Task: estimate the SCAN+rVV10 result for barium strontium iron oxide (BaSrFe₂O₆) (P4/mmm, no. 123) (↑↑↓ spin order) (remark: doubtful).
Answer: net spin moment 0.28 μ_B/atom

Task: estimate the mBEEF result for Nb₂VS₂Se₄ (P3m1, no. 156).
Answer: net spin moment 0.12 μ_B/atom

Task: estimate the HSEsol result for lithium cobalt carbide (Li₃CoC₄) (Immm, no. 71).
Answer: net spin moment 0.04 μ_B/atom

Task: estimate the GGA-PBEsol result for FeCoNi6 (Cmcm).
Answer: net spin moment 1.04 μ_B/atom

Task: estimate the DFT-LDA result for L10 CoPt.
Answer: net spin moment 1.02 μ_B/atom
In experiments on CoPt (P4/mmm), the net moment is 1.2 μB/atom.

Task: estimate the optPBE-vdW result for GeCu₃O₄ (Pc, no. 7) (constrained to the SnCu₃O₄ lattice).
Answer: net spin moment 0.11 μ_B/atom

Task: estimate the BLYP result for strontium cobalt bismuth oxide (Sr₂CoBiO₆) (I4/m, no. 87).
Answer: net spin moment 0.14 μ_B/atom

Task: estimate the GGA-PBEsol result for Rh₃Ni₂Cu intermetallic (P3m1, no. 156).
Answer: net spin moment 0.34 μ_B/atom

Task: estimate the r²SCAN result for Co₃Cu₂Pd₂Ni intermetallic (P4̄m2, no. 115) (constrained to the Co₃Pt₂Pd₂Ni lattice).
Answer: net spin moment 0.88 μ_B/atom

Q: What does AM05 give for Co₃PtAl₂ intermetallic (Cm, no. 8)?
A: The net spin moment is 0.37 μ_B/atom.

Q: What does GGA-PBEsol give for holmium monoselenide (I4/mmm, no. 139)?
A: The net spin moment is 0.00 μ_B/atom.

Task: estimate the DFT-LDA result for MnOs₃Al₂ intermetallic (Cmmm, no. 65) (at 8 GPa).
Answer: net spin moment 0.36 μ_B/atom

Q: What does DFT-LDA give for MoVS₂Se₂ (P6̄m2, no. 187)?
A: The net spin moment is 0.07 μ_B/atom.

Task: estimate the r²SCAN result for Hf₂CrMn intermetallic (Fm3̄m, no. 225) (-3% axial strain along [111] at fixed cross-section).
Answer: net spin moment 0.69 μ_B/atom

Q: What does HLE17 give for Cr2BiTe6 (P-31m) (spins ferromagnetic)?
A: The net spin moment is 0.55 μ_B/atom.

Task: estimate the GGA-PBEsol result for triiron boride (Pnma, no. 62) ((010) in-plane biaxial strain of +2%).
Answer: net spin moment 1.37 μ_B/atom